Simulation summary

crystal & space group & system & theory & remark & result & experiment \\
\hline
calcite-type VBO3 & R-3c & -1% biaxial strain in the (0001) plane & PBE & - & volume per atom 9.0 Å^3/atom & unstrained VBO3 (R-3c): volume = 8.64 Å³/atom (diffraction) \\
SbB$_4$As$_5$ & #160 & - & SevenNet-l3i5 (machine-learned potential) & - & min. optical phonon freq. at Γ (imag. as negative) 37.29 1/cm & - \\
Ga$_3$ScO$_6$ & #8 & -2.4% biaxial strain in the (001) plane & MACE-MPA-0 (machine-learned potential) & - & volume per atom 11.2 Å^3/atom & - \\
LiScF$_4$ & #166 & at 6 GPa & LDA & - & volume per atom 9.7 Å^3/atom & - \\
Zr$_2$V$_6$PbO$_{18}$ & #2 & - & PBE+U & - & ΔE$_f$ -2.51 eV atom⁻¹ & - \\
BaSnP$_2$O$_8$ & #12 & -4.5% uniaxial strain along [010], other dimensions held & PBE & without LO-TO splitting & maximum zone-center phonon frequency (no LO-TO splitting) 1153 1/cm & - \\
LaYSc$_8$Ga$_2$N$_{12}$ & #12 & - & PET-OMat-S (machine-learned potential) & - & min. optical phonon freq. at Γ (imag. as negative) -233.2 1/cm & - \\
TiO$_2$ & #15 & - & PET-MAD-S 1.6 (machine-learned potential) & - & volume per atom 16.1 Å^3/atom & TiO2 (P42/mnm): volume = 10.41 Å³/atom (diffraction) \\
BCT-ZnO & - & +1% biaxial strain in the (001) plane & SCAN & - & calculated lowest direct bandgap 1.019 eV & unstrained ZnO (P63mc): band gap = 3.3 eV (298 K) \\
LaLuAl$_2$O$_6$ & #121 & +2% uniaxial strain along [110], other dimensions held & r2SCAN0+D4 & - & calculated lowest direct bandgap 6.481 eV & - \\
perovskite BaSnO$_3$ & - & -1% uniaxial strain along [001] & revPBE & doubtful: it includes the strain energy of another functional's geometry & E$_{strained}$ − E$_{unstrained}$ 1.775 meV/atom & - \\
NiCoPd & #156 & - & SevenNet-0 (machine-learned potential) & - & volume per atom 12.6 Å^3/atom & - \\
BaPbZr$_2$O$_6$ & #25 & - & LDA & - & conduction-band effective mass 0.65 m_0 & - \\
Mn$_2$FeCo & #25 & -1% uniaxial strain along [001] & PBE & doubtful & electronic density of states near the Fermi level (within about 0.2 eV) 1.164 states/eV per atom; mean Fermi velocity ⟨v$_F$⟩ 2.702 10⁵ m/s; E$_{strained}$ − E$_{unstrained}$ 1.339 meV/atom; σ$_{uniaxial}$ (tensile > 0) -4.325 GPa & - \\
InAlO$_3$ & #167 & - & r2SCAN & - & θ$_D$ from elastic constants 549.6 K & - \\
HgZn$_2$SeTe$_2$ & #156 & -3.6% biaxial strain in the (0001) plane & PBEsol+D3(BJ) & - & min. optical phonon freq. at Γ (imag. as negative) 19.88 1/cm & - \\
Ta$_2$MoGeSi$_5$ & #8 & - & PET-OMat-S (machine-learned potential) & - & ΔE$_f$ -0.37 eV atom⁻¹ & - \\
HfW2TiO8 & Cmmm & +1% uniaxial strain along [001] & WC & - & electronic density of states near the Fermi level (within about 0.4 eV) 0.401 states/eV per atom & - \\
YGaSi & #189 & - & PBEsol & - & theoretical density 5.386 g/cm^3; mean NN distance 2.596 Å; a-axis lattice constant 7.053 Å; cell parameter along the c axis 4.009 Å; Si-site bond length averaged over the 4 nearest neighbours 2.689 Å & - \\
Ca$_6$AgIn & #187 & - & PBEsol & - & elastic modulus C$_{11}$ 32.04 GPa; elastic modulus C$_{12}$ 26.67 GPa; elastic modulus C$_{13}$ 15.99 GPa; elastic modulus C$_{33}$ 48.31 GPa; elastic modulus C$_{44}$ -6.78 GPa & - \\
vacancy-ordered double perovskite Cs$_2$SnCl$_6$ & - & -1% biaxial strain in the (001) plane & PET-OMAD-S+D3(BJ) (machine-learned potential) & - & volume per atom 27.9 Å^3/atom & unstrained Cs2SnCl6 (Fm-3m): volume = 30.97 Å³/atom (diffraction) \\
CdZnS$_2$ & #156 & -1% biaxial strain in the (0001) plane & PBEsol & doubtful & relative permittivity ε$_r$ (electronic contribution, averaged over directions) 6.199; long-wavelength index of refraction (isotropic average) 2.490 & - \\
NaAuHg & P-6m2 & - & r2SCAN & - & ΔE$_f$ -0.28 eV atom⁻¹ & - \\
Pb$_2$HfTiS$_6$ & #25 & at 6 GPa & WC & - & calculated lowest direct bandgap 0.488 eV & - \\